According to r²SCAN, a substitutional Sn impurity at the Al site (SnAl) in CuAlSSe (Cc) (sublattice concentration 1/10) has a lattice constant a of 7.728 Å, a lattice constant b of 7.731 Å, a lattice constant c of 6.672 Å, a mean distance from the doped site to its 4 nearest neighbours of 2.643 Å and a change in volume per atom of 2.079 %. At the r²SCAN level, a substitutional Pb impurity at the Mg site (PbMg) (14-fold site) in Ba4Mg3Ag (P4/mmm) (sublattice concentration 1/12) shows a lattice constant a of 4.236 Å, a lattice constant c of 17.65 Å, a mean distance from the doped site to its 14 nearest neighbours of 3.965 Å and a change in volume per atom of -0.599 %. According to GGA-PBEsol, a substitutional Ni impurity at the Au site (NiAu) in UAu2Sn (R-3m) (sublattice concentration 1/16) has a lattice constant a of 4.886 Å, a lattice constant c of 11.94 Å, a mean distance from the doped site to its 8 nearest neighbours of 2.886 Å and a change in volume per atom of -1.272 %. At the r²SCAN level, TiNi9Zn2 (P4/mmm) shows a lattice constant a of 3.553 Å and a lattice constant c of 10.59 Å. At the HSE level, zircon lutetium orthovanadate shows a lattice constant a of 7.052 Å, a lattice constant c of 6.223 Å, a density of 6.222 g/cm³, a mean distance to the nearest neighbour of 1.793 Å and a mean distance from V to its 4 nearest neighbours of 1.698 Å. When it is measured, a = 7.026, c = 6.231 Å (zircon) and the density is 6.266 g/cm³ (zircon-type, single crystal, 296 K, X-ray density, single-crystal X-ray diffraction). According to r²SCAN, a substitutional Ge impurity at the P site (GeP) (site 1 of 3) in ordered In0.5Ga0.5P0.75Sb0.25 (P3m1) (sublattice concentration 1/12) has a lattice constant a of 4.093 Å, a lattice constant c of 13.87 Å, a mean distance from the doped site to its 4 nearest neighbours of 2.487 Å and a change in volume per atom of 0.309 %. At the r²SCAN level, a substitutional Mg impurity at the In site (MgIn) in rock-salt indium phosphide (sublattice concentration 1/16) shows a lattice constant a of 5.484 Å, a mean distance from the doped site to its 6 nearest neighbours of 2.756 Å and a change in volume per atom of -0.444 %. According to r²SCAN, a substitutional Sn impurity at the Bi site (SnBi) in SrCaAgBi (F-43m) (sublattice concentration 1/8) has a lattice constant a of 7.815 Å, a mean distance from the doped site to its 8 nearest neighbours of 3.355 Å and a change in volume per atom of -1.032 %. At the r²SCAN level, a substitutional Si impurity at the P site (SiP) (site 4 of 4) in ordered In0.4Ga0.6P0.8Sb0.2 (Cm) (sublattice concentration 1/12) shows a lattice constant a of 7.048 Å, a lattice constant b of 4.072 Å, a lattice constant c of 16.99 Å, a mean distance from the doped site to its 4 nearest neighbours of 2.466 Å and a change in volume per atom of 0.093 %. According to r²SCAN, LiBaSb (P63/mmc) has a lattice constant a of 4.922 Å and a lattice constant c of 9.191 Å. Experiment gives LiBaSb (P63/mmc) a = 4.898, c = 9.014 Å (293 K, diffraction). According to r²SCAN, a substitutional Na impurity at the Sr site (NaSr) in distrontium cuprate (Immm) (sublattice concentration 1/10) has a lattice constant a of 3.511 Å, a lattice constant b of 3.893 Å, a lattice constant c of 12.52 Å, a mean distance from the doped site to its 7 nearest neighbours of 2.622 Å and a change in volume per atom of -1.412 %. According to r²SCAN, a substitutional Ta impurity at the Ti site (TaTi) in Ti2Rh5Si (Pbam) (doped with 25% tantalum) has a lattice constant a of 5.384 Å, a lattice constant b of 10.48 Å, a lattice constant c of 3.930 Å, a mean distance from the doped site to its 12 nearest neighbours of 2.731 Å and a change in volume per atom of 1.254 %. According to HSE, InAl3As3Sb (Cm) has a lattice constant a of 7.211 Å, a lattice constant b of 4.167 Å, a lattice constant c of 13.73 Å, a density of 4.366 g/cm³, a mean distance to the nearest neighbour of 2.512 Å and a mean distance from Sb to its 4 nearest neighbours of 2.621 Å. According to r²SCAN, MgY2Al (P4/mmm) has a lattice constant a of 5.205 Å and a lattice constant c of 3.717 Å. According to r²SCAN, a substitutional Ru impurity at the Pb site (RuPb) in B1 lead sulfide (sublattice concentration 1/16) has a lattice constant a of 5.932 Å, a mean distance from the doped site to its 6 nearest neighbours of 2.584 Å and a change in volume per atom of -2.171 %. According to r²SCAN, SnSi6C (P3m1) has a lattice constant a of 3.749 Å and a lattice constant c of 12.62 Å. At the HSE level, Al substituting for V in HfVO4 (C2/m) (1 in 6) shows a lattice constant a of 12.59 Å, a lattice constant b of 3.843 Å, a lattice constant c of 6.657 Å, a mean distance from the doped site to its nearest neighbour of 1.760 Å and a change in volume per atom of -0.856 %. According to r²SCAN+rVV10, PdTa2Te6 (C2/m) has a lattice constant a of 13.69 Å, a lattice constant b of 3.603 Å, a lattice constant c of 11.28 Å, a density of 8.262 g/cm³, a mean distance to the nearest neighbour of 2.716 Å and a β of the conventional cell of 116.9 °. According to r²SCAN, ordered Ba0.5Ca0.5AuAs (P-3m1) has a lattice constant a of 4.494 Å and a lattice constant c of 8.499 Å. At the r²SCAN level, a substitutional Ge impurity at the Co site (GeCo) in Mn2CoGa (F-43m) (sublattice concentration 1/8) shows a lattice constant a of 5.989 Å, a mean distance from the doped site to its 8 nearest neighbours of 2.703 Å and a change in volume per atom of 5.014 %. According to r²SCAN, La4Te7 (Cmm2) has a lattice constant a of 8.982 Å, a lattice constant b of 8.982 Å and a lattice constant c of 9.278 Å. According to r²SCAN, a substitutional In impurity at the Ta site (InTa) in ordered BaTa0.5Nb0.5O3 (Fm-3m) (sublattice concentration 1/4) has a lattice constant a of 8.229 Å, a mean distance from the doped site to its 6 nearest neighbours of 2.134 Å and a change in volume per atom of 1.174 %. According to r²SCAN, ordered Ta0.5Nb0.5Ru3 (I4/mmm) has a lattice constant a of 5.479 Å and a lattice constant c of 15.47 Å. According to GGA-PBEsol, a substitutional Co impurity at the Ni site (CoNi) in Pu2Ni2Sn (P4/mbm) (doped with 25% cobalt) (remark: not the ground state; doubtful) has a lattice constant a of 7.040 Å, a lattice constant c of 3.755 Å, a mean distance from the doped site to its 9 nearest neighbours of 2.753 Å and a change in volume per atom of -0.949 %.